Computed values

At the DFT-PBEsol level, AgCoNbRh (space group Pmmm, orthorhombic) shows a volume of 14.1 Å³/atom. At the DFT-PBEsol level, Pt2Si (space group P-62m) (-2.4% biaxial strain in the (0001) plane) shows a volume of 14.2 Å³/atom. Experimentally, unstrained Pt2Si (I4/mmm) has a volume of 15.49 Å³/atom (diffraction). At the PET-OMat-S (machine-learned potential) level, ordered In$_{0.25}$Ga$_{0.75}$P (space group R3m, rhombohedral) (uniaxially strained by +2.4% along [1$\bar{1}$00]) shows a volume of 22.5 Å³/atom. At the optB88-vdW level, Cd3HgZn2Te6 (space group P3m1) shows a volume of 34.2 Å³/atom. At the DFT (r2SCAN) level, BrMg$_{2}$Sb (space group R$\bar{3}$m, rhombohedral) shows a volume of 26.7 Å³/atom. According to DFT (LDA), ordered In$_{0.5}$Ga$_{0.5}$S (space group P$\bar{6}$m2, hexagonal) (+0.75% equibiaxial strain in (0001)) has a volume of 23.1 Å³/atom. At the RPBE level, KNbO$_{3}$ (space group Amm2, orthorhombic) (starting from the Amm2 structure) shows a volume of 14.3 Å³/atom. As measured, KNbO3 (Amm2) has a volume of 12.94 Å³/atom (diffraction). According to rev-vdW-DF2, CuGeO2 (space group P4/nmm) has a volume of 13.4 Å³/atom. At the DFT (LDA) level, MgO$_{3}$Ti (space group P4mm, tetragonal) (under 5 GPa pressure) shows a volume of 11.1 Å³/atom. When MgO3Ti (R-3) at ambient pressure is measured, the volume is 10.26 Å³/atom (diffraction). According to PET-MAD-S 1.6 (machine-learned potential), AgLi$_{2}$ (space group P6/mmm, hexagonal) has a volume of 15.9 Å³/atom. At the PW91 level, GeO$_{8}$Si$_{2}$Sn (space group P1, triclinic) (+1.2% equibiaxial strain in (001)) shows a volume of 15.1 Å³/atom. At the PET-OMat-S (machine-learned potential) level, SSe$_{2}$Sn$_{3}$ (space group I4/mmm, tetragonal) shows a volume of 26.9 Å³/atom. According to DFT (r2SCAN), AlGa$_{5}$Sb$_{6}$ (space group P3m1, trigonal) has a volume of 29.0 Å³/atom. According to GFN1-xTB (tight binding), ordered Ga$_{0.75}$Al$_{0.25}$As (space group P3m1, trigonal) (+0.5% equibiaxial strain in (0001)) has a volume of 23.6 Å³/atom. At the PBE+D3(BJ) level, ordered Mg$_{0.5}$Cd$_{0.5}$Te (space group P$\bar{4}$m2, tetragonal) (uniaxially strained by +2.4% along [001]) shows a volume of 34.5 Å³/atom. At the GFN1-xTB (tight binding) level, MoNbSe$_{4}$ (space group P$\bar{6}$m2, hexagonal) shows a volume of 18.8 Å³/atom.